First-principles data

- Hf2Ag in Cmmm: PBEsol DOS within ~0.4 eV of EF 1.209 states/eV per atom
- Ga2InBN4 in Pm: SevenNet-l3i5 (machine-learned potential) volume 11.2 Å^3/atom
- Sr₂SnS₄ in Ama2, biaxially strained by +2.4% in the (010) plane: PBEsol CBM effective mass 0.38 m0
- Ta3SbS10 in P4mm: PBE volume 38.7 Å^3/atom
- CuPt-ordered In₀.₅Ga₀.₅As, biaxially strained by +3% in the (0001) plane: PBEsol (remark: without LO-TO splitting) highest phonon wavenumber at q = 0 (without LO–TO splitting) 241 cm-1
- In₃PAsSb in Cm: MS2 formation energy -0.15 eV/atom
- PtSeTe in P3m1: vdW-DF2 (remark: doubtful: it relaxed to a cell whose proportions differ from the given one's by over 8%) volume 27.0 Å^3/atom
- NbMo3N4 in C2/m, +0.5% biaxial strain in the (010) plane: PBE cell parameter a 12.55 Å, b 2.866 Å, c lattice constant 10.03 Å, ρ 8.774 g/cc, average distance from each atom to its closest neighbor 2.181 Å, shortest Mo nearest-neighbour distance 2.173 Å
- VC2 in P6/mmm, on the lattice of VB2: vdW-DF-cx DOS within ~0.2 eV of EF 0.679 states/eV per atom, largest local magnetic moment (spin contribution) 0.000 μ_B
- high quartz (SiO₂), uniaxial [11̄00] strain of +1.5%: HSE06 calculated minimum direct band gap 7.721 eV [experiment: unstrained SiO2 (P42/mnm): optical gap = 8.75 eV (single crystal, 290 K, optical absorption threshold)]
- Cs₃Ta₂NbO₉ in P3̄m1: SevenNet-l3i5 (machine-learned potential) (remark: without LO-TO splitting) highest phonon wavenumber at q = 0 (without LO–TO splitting) 699 cm-1
- Pt7PdGeSi7 in Pm: rSCAN (remark: doubtful: it includes the strain energy of another functional's geometry) formation energy -0.62 eV/atom
- WGa₂B₂ in Imm2, biaxially strained by -1.6% in the (100) plane: PBE first-shell B bond distance (max.) 1.703 Å, lattice strain Δd/d0 of the (100) planes 1.089 %
- bracewellite (HCrO₂): LDA largest local magnetic moment (spin contribution) 2.808 μ_B, relative energy vs. the Cmcm polymorph -26.24 meV atom⁻¹
- Ta₄Ti₂C₃N₃ in P6̄2m: SevenNet-l3i5 (machine-learned potential) softest optical mode frequency at q = 0 (negative if unstable) 118.7 cm-1
- Co3NiCu in R3m, +0.8% uniaxial strain along [0001]: EAM (force field) energy difference ΔE with respect to the unstrained lattice 0.555 meV atom⁻¹, tension-positive uniaxial stress 1.966 GPa
- Ba₂ZrPbO₆ in P4/mmm: MACE-MPA-0+D3(BJ) (machine-learned potential) stiffness matrix element C44 61.93 GPa, Poisson's ratio νH in the Hill approximation 0.272, polycrystalline longitudinal sound velocity 5.637 km/s, transverse wave speed cT in a polycrystalline solid 3.154 km/s, θD from the mean sound velocity 418.1 K
- Ba2PbRuO6 in C2/m: revTPSS DOS within ~0.2 eV of EF 0.216 states/eV per atom, spin polarisation of the electronic states near the Fermi level -13.87 %, largest local magnetic moment (spin contribution) 1.327 μ_B
- K₂TlBiCl₆ in Fm3̄m: HSE06@PBE calculated minimum direct band gap 2.351 eV
- ordered GeTe₀.₇₅Se₀.₂₅ in R3m: PBE volume 28.0 Å^3/atom
- Zn₃InGaO₆ in R3m, uniaxial [0001] strain of +3%: PET-MAD-S 1.6 (machine-learned potential) energy difference ΔE with respect to the unstrained lattice 6.421 meV atom⁻¹, tension-positive uniaxial stress 5.878 GPa
- Ba₃ZrSn₂O₉ in Cmmm: PBE formation energy -2.59 eV/atom
- In₂AlN₃ in P3m1: HSE03 calculated minimum direct band gap 1.168 eV
- ordered Si₀.₅Sn₀.₅ in Pm3̄m: WC formation energy 0.40 eV/atom